Computed values

| crystal | space group | system | method | result | experiment |
|---|---|---|---|---|---|
| Cd$_{2}$SSe | P-4m2, tetragonal | -1% uniaxial strain along [001] | GGA-PBEsol | a-axis lattice constant 4.234 Å; unit cell dimension c 5.897 Å; calculated density 5.276 g/cc; mean nearest-neighbor separation 2.560 Å; shortest Se–neighbor distance in the first coordination shell 2.622 Å; distance from Se to its farthest first-shell neighbor 2.622 Å | - |
| HfTi$_{2}$C$_{2}$N | P-3m1, trigonal | - | GGA-PBEsol | a-axis lattice constant 3.095 Å; unit cell dimension c 7.578 Å; calculated density 8.248 g/cc; mean nearest-neighbor separation 2.165 Å | - |
| Nb | Im-3m, cubic | at 5 GPa | GGA-PBEsol | a-axis lattice constant 3.241 Å; calculated density 9.060 g/cc; mean nearest-neighbor separation 2.807 Å; shortest Nb–neighbor distance in the first coordination shell 2.807 Å; distance from Nb to its farthest first-shell neighbor 2.807 Å; relative change in volume ΔV/V$_{0}$ -2.608 % | Nb (Im-3m) at ambient pressure: density = 8.57 g/cm³ (at STP); Nb (bcc, Im-3m) at ambient pressure: a = 3.3 Å (273 K) |
| MgZnO2 | P4/mmm | +2.4% biaxial strain in the (110) plane | GGA-PBEsol | a-axis lattice constant 3.010 Å; unit cell dimension c 4.340 Å; calculated density 5.144 g/cc; mean nearest-neighbor separation 2.082 Å; shortest Mg–neighbor distance in the first coordination shell 2.082 Å; distance from Mg to its farthest first-shell neighbor 2.174 Å | - |
| bcc Na | - | at 8 GPa | GGA-PBEsol | a-axis lattice constant 3.598 Å; calculated density 1.639 g/cc; mean nearest-neighbor separation 3.116 Å; shortest Na–neighbor distance in the first coordination shell 3.116 Å; distance from Na to its farthest first-shell neighbor 3.116 Å; relative change in volume ΔV/V$_{0}$ -36.02 % | Na (Im-3m) at ambient pressure: density = 0.971 g/cm³ (at STP); Na (bcc, Im-3m) at ambient pressure: a = 4.291 Å (293 K) |
| B20 FeSi | - | - | GGA-PBEsol | a-axis lattice constant 4.406 Å; calculated density 6.518 g/cc; mean nearest-neighbor separation 2.260 Å; shortest Fe–neighbor distance in the first coordination shell 2.260 Å; distance from Fe to its farthest first-shell neighbor 2.702 Å | a = 4.49 Å (B20, powder, mechanically alloyed, formed alongside B2 Fe(Al,Si)), density = 6.1 g/cm³ (cubic, 298 K) |
| sphalerite (ZnS) | - | +1% uniaxial strain along [111] | GGA-PBEsol | a-axis lattice constant 5.368 Å; calculated density 4.184 g/cc; mean nearest-neighbor separation 2.323 Å; shortest Zn–neighbor distance in the first coordination shell 2.323 Å; distance from Zn to its farthest first-shell neighbor 2.330 Å; ⟨ε$_{⊥}$⟩ -0.239 % | unstrained ZnS (cubic (-43m), F-43m): density = 4.087 g/cm³ (single crystal); unstrained ZnS (cubic, F-43m): a = 5.41 Å (300 K) |
| V | Im-3m | at 8 GPa | GGA-PBEsol | a-axis lattice constant 2.922 Å; calculated density 6.782 g/cc; mean nearest-neighbor separation 2.530 Å; shortest V–neighbor distance in the first coordination shell 2.530 Å; distance from V to its farthest first-shell neighbor 2.530 Å; relative change in volume ΔV/V$_{0}$ -3.741 % | V (Im-3m) at ambient pressure: density = 6.1 g/cm³ (293 K); V (bcc, Im-3m) at ambient pressure: a = 3.039 Å |
| antifluorite K$_{2}$Te | - | - | GGA-PBEsol | a-axis lattice constant 8.100 Å; calculated density 2.572 g/cc; mean nearest-neighbor separation 3.507 Å; average distance between Te and its 8 nearest neighbours 3.507 Å | a = 8.15 Å (fluorite, X-ray diffraction), density = 2.52 g/cm³ (fluorite, pycnometric) |
| B2 IrAl | - | - | GGA-PBEsol | a-axis lattice constant 2.989 Å; calculated density 13.63 g/cc; mean nearest-neighbor separation 2.589 Å; shortest Ir–neighbor distance in the first coordination shell 2.589 Å; distance from Ir to its farthest first-shell neighbor 2.589 Å | a = 2.983 Å (CsCl type), density = 13.709 g/cm³ (X-ray) |
| AuCu3-type ScIn3 | Pm-3m | - | GGA-PBEsol | a-axis lattice constant 4.453 Å; calculated density 7.323 g/cc; mean nearest-neighbor separation 3.149 Å; average distance between In and its 12 nearest neighbours 3.149 Å | a = 4.477 Å (Cu3Au type) |
| LaPb$_{3}$ | Pm-3m, cubic | - | GGA-PBEsol | a-axis lattice constant 4.879 Å; calculated density 10.87 g/cc; mean nearest-neighbor separation 3.450 Å; average distance between Pb and its 12 nearest neighbours 3.450 Å | a = 4.89 Å (L1_2) |
| NiAsSe | P2$_{1}$3, cubic | - | GGA-PBEsol | a-axis lattice constant 5.781 Å; calculated density 7.310 g/cc; mean nearest-neighbor separation 2.393 Å | a = 5.845 Å; NiAsSe (jolliffeite, Pa-3): density = 7.1 g/cm³ (calculated from X-ray cell) |
| CaC$_{2}$-I | I4/mmm, tetragonal | +1% uniaxial strain along [110] | r²SCAN | a-axis lattice constant 3.888 Å; unit cell dimension c 6.402 Å; calculated density 2.199 g/cc; mean nearest-neighbor separation 1.694 Å; shortest Ca–neighbor distance in the first coordination shell 2.574 Å; distance from Ca to its farthest first-shell neighbor 2.836 Å | unstrained CaC2 (I4/mmm): density = 2210 kg/m³ (293 K); unstrained CaC2 (tetragonal, I4/mmm): a = 3.878, c = 6.383 Å |
| rorisite (CaFCl) | P4/nmm | at 4 GPa | GGA-PBEsol | a-axis lattice constant 3.782 Å; unit cell dimension c 6.587 Å; calculated density 3.331 g/cc; mean nearest-neighbor separation 2.494 Å; shortest Ca–neighbor distance in the first coordination shell 2.303 Å; distance from Ca to its farthest first-shell neighbor 2.303 Å | CaFCl (PbFCl type, P4/nmm) at ambient pressure: a = 3.9 Å |
| K$_{2}$ZnF$_{4}$ | I4/mmm, tetragonal | - | GGA-PBEsol | a-axis lattice constant 4.067 Å; unit cell dimension c 12.99 Å; calculated density 3.393 g/cc; mean nearest-neighbor separation 2.188 Å | a = 4.058, c = 13.109 Å (diffraction) |
| AlB2-type TiB2 | P6/mmm | +1.2% uniaxial strain along [1-100] | GGA-PBEsol | a-axis lattice constant 3.044 Å; unit cell dimension c 3.177 Å; calculated density 4.555 g/cc; mean nearest-neighbor separation 1.952 Å; shortest Ti–neighbor distance in the first coordination shell 2.360 Å; distance from Ti to its farthest first-shell neighbor 2.374 Å | unstrained TiB2 (hexagonal, P6/mmm): a = 3.028 Å; unstrained TiB2 (hexagonal, hP3, P6/mmm): density = 4.5 g/cm³ |
| zinc-blende BP | F-43m | at 5 GPa | GGA-PBEsol | a-axis lattice constant 4.479 Å; calculated density 3.090 g/cc; mean nearest-neighbor separation 1.939 Å; shortest B–neighbor distance in the first coordination shell 1.939 Å; distance from B to its farthest first-shell neighbor 1.939 Å; relative change in volume ΔV/V$_{0}$ -2.758 % | BP (F-43m) at ambient pressure: density = 2.971 g/cm³; BP (sphalerite, F-43m) at ambient pressure: a = 4.538 Å (298 K, low-temperature form) |
| NaCl-type CsF | - | at 2 GPa | GGA-PBEsol | a-axis lattice constant 5.830 Å; calculated density 5.092 g/cc; mean nearest-neighbor separation 2.915 Å; shortest F–neighbor distance in the first coordination shell 2.915 Å; distance from F to its farthest first-shell neighbor 2.915 Å; relative change in volume ΔV/V$_{0}$ -6.279 % | CsF (Fm-3m) at ambient pressure: density = 4.64 g/cm³ (single crystal); CsF (cF8, Fm-3m) at ambient pressure: a = 6.01 Å |
| rhombohedral Sb | R-3m, rhombohedral | - | GGA-PBEsol | a-axis lattice constant 4.324 Å; unit cell dimension c 11.04 Å; calculated density 6.784 g/cc; mean nearest-neighbor separation 2.933 Å; shortest Sb–neighbor distance in the first coordination shell 2.933 Å; distance from Sb to its farthest first-shell neighbor 3.289 Å | a = 4.31, c = 11.25 Å (rhombohedral), density = 6.62 g/cm³ (trigonal, 293 K) |
| RuB2-type OsB$_{2}$ | - | -1.2% biaxial strain in the (010) plane | GGA-PBEsol | a-axis lattice constant 2.828 Å; lattice parameter b 4.707 Å; unit cell dimension c 4.014 Å; calculated density 13.16 g/cc; mean nearest-neighbor separation 1.937 Å; shortest Os–neighbor distance in the first coordination shell 2.153 Å | OsB2 (Pmmn): a = 2.872, b = 4.684, c = 4.076 Å (diffraction, on the paper's own axes); unstrained OsB2 (Pmmn): density = 12.828 g/cm³ (X-ray) |
| α-AlH$_{3}$ | - | -0.75% biaxial strain in the (0001) plane | GGA-PBEsol | a-axis lattice constant 4.312 Å; unit cell dimension c 11.80 Å; calculated density 1.574 g/cc; mean nearest-neighbor separation 1.724 Å; shortest Al–neighbor distance in the first coordination shell 1.724 Å; distance from Al to its farthest first-shell neighbor 1.724 Å | unstrained AlH3 (R-3c): a = 4.449, c = 11.804 Å (powder), density = 1.48 g/cm³ |
| 211 MAX phase Nb$_{2}$AlC | - | - | GGA-PBEsol | a-axis lattice constant 3.091 Å; unit cell dimension c 13.85 Å; calculated density 6.516 g/cc; mean nearest-neighbor separation 2.341 Å; shortest C–neighbor distance in the first coordination shell 2.169 Å; distance from C to its farthest first-shell neighbor 2.169 Å | a = 3.1, c = 13.8 Å (MAX phase), density = 6.44 g/cm³ (ceramic) |
| InAlP$_{2}$ | P3m1, trigonal | - | GGA-PBEsol | a-axis lattice constant 4.000 Å; unit cell dimension c 6.585 Å; calculated density 3.709 g/cc; mean nearest-neighbor separation 2.412 Å | - |
| D022 TaGa$_{3}$ | - | - | GGA-PBEsol | a-axis lattice constant 3.777 Å; unit cell dimension c 8.631 Å; calculated density 10.52 g/cc; mean nearest-neighbor separation 2.670 Å | a = 3.79, c = 8.94 Å (diffraction) |
| AlPO4 | I-4 | at 8 GPa | GGA-PBEsol | a-axis lattice constant 4.287 Å; calculated density 2.905 g/cc; mean nearest-neighbor separation 1.568 Å; shortest O–neighbor distance in the first coordination shell 1.534 Å; distance from O to its farthest first-shell neighbor 1.534 Å; relative change in volume ΔV/V$_{0}$ -26.33 % | AlPO4 (phase not stated) at ambient pressure: density = 2566 kg/m³, or 2.566 g/cm³ (298 K) |
| Ni3CdN | Pm-3m | - | GGA-PBEsol | a-axis lattice constant 3.797 Å; calculated density 9.176 g/cc; mean nearest-neighbor separation 2.056 Å | a = 3.852 Å (powder) |
| zinc-blende AlAs | F-43m, cubic | +1% uniaxial strain along [111] | GGA-PBEsol | a-axis lattice constant 5.685 Å; calculated density 3.684 g/cc; mean nearest-neighbor separation 2.459 Å; shortest As–neighbor distance in the first coordination shell 2.459 Å; distance from As to its farthest first-shell neighbor 2.470 Å; ⟨ε$_{⊥}$⟩ -0.209 % | unstrained AlAs (cubic, F-43m): a = 5.662 Å, density = 3.76 g/cm³ (300 K) |
| LaCu$_{2}$ | P6/mmm, hexagonal | at 10 GPa | GGA-PBEsol | a-axis lattice constant 4.193 Å; unit cell dimension c 3.482 Å; calculated density 8.330 g/cc; mean nearest-neighbor separation 2.608 Å; shortest Cu–neighbor distance in the first coordination shell 2.421 Å; distance from Cu to its farthest first-shell neighbor 2.421 Å | LaCu2 (P6/mmm) at ambient pressure: a = 4.346, c = 3.82 Å (300 K, powder X-ray diffraction) |
| α-NiS | P6$_{3}$/mmc, hexagonal | -1.6% uniaxial strain along [1-100] | GGA-PBEsol | a-axis lattice constant 3.374 Å; unit cell dimension c 5.087 Å; calculated density 5.929 g/cc; mean nearest-neighbor separation 2.318 Å; shortest Ni–neighbor distance in the first coordination shell 2.318 Å; distance from Ni to its farthest first-shell neighbor 2.544 Å | unstrained NiS (NiAs type, P63/mmc): density = 5.5 g/cm³; unstrained NiS (hexagonal, P63/mmc): a = 9.616 Å |
| B3 BeTe | - | at 1.5 GPa | GGA-PBEsol | a-axis lattice constant 5.568 Å; calculated density 5.257 g/cc; mean nearest-neighbor separation 2.411 Å; shortest Te–neighbor distance in the first coordination shell 2.411 Å; distance from Te to its farthest first-shell neighbor 2.411 Å; relative change in volume ΔV/V$_{0}$ -2.338 % | BeTe (F-43m) at ambient pressure: density = 5.09 g/cm³; BeTe (zincblende, F-43m) at ambient pressure: a = 5.63 Å |
| ScInN$_{2}$ | R3m, rhombohedral | -1.6% biaxial strain in the (0001) plane | GGA-PBEsol | a-axis lattice constant 3.431 Å; unit cell dimension c 17.09 Å; calculated density 5.368 g/cc; mean nearest-neighbor separation 2.093 Å; shortest N–neighbor distance in the first coordination shell 2.075 Å; distance from N to its farthest first-shell neighbor 2.164 Å | - |